{"compound": "LaCu₂P₂", "space_group": "P4/nmm", "method": "HSE06", "DOS near EF (about ±0.2 eV) [states/eV per atom]": 0.109}
{"compound": "CaNi₂In₂(010) slab", "space_group": "C2/m", "system": "6.0 Å thin film", "method": "HSE12s", "DOS near EF (about ±0.2 eV) [states/eV per atom]": 0.436}
{"compound": "TiCu2", "system": "(10-10) film, about 7 Å thick, with Ir for the outermost Cu", "method": "r2SCAN", "DOS near EF (about ±0.2 eV) [states/eV per atom]": 0.824}
{"compound": "Hf₅Rh₄Cu", "space_group": "P4/mmm", "method": "vdW-DF3-opt2", "DOS near EF (about ±0.2 eV) [states/eV per atom]": 0.794}
{"compound": "Fe₄Pt₂Pd₂Ni(100) slab", "space_group": "C2/m", "system": "10.7 Å thin film", "method": "r2SCAN", "DOS near EF (about ±0.2 eV) [states/eV per atom]": 0.666, "spin polarization near EF [%]": -54.81, "largest on-site spin moment [μB]": 3.318}
{"compound": "HfPo", "space_group": "P63/mmc", "method": "HSE06", "DOS near EF (about ±0.2 eV) [states/eV per atom]": 0.278}
{"compound": "Ag₇Cu₃(110) slab", "space_group": "P4mm", "system": "8.0 Å thin film", "method": "PBEsol", "remark": "doubtful", "DOS near EF (about ±0.2 eV) [states/eV per atom]": 0.271}
{"compound": "MnCoGe", "space_group": "P6₃/mmc", "method": "HISS", "DOS near EF (about ±0.2 eV) [states/eV per atom]": 0.214, "spin polarization near EF [%]": -6.47, "largest on-site spin moment [μB]": 3.893, "experimental value": "ordered moment 2.4 μB (hexagonal Ni2In-type, for Mn, NMR)"}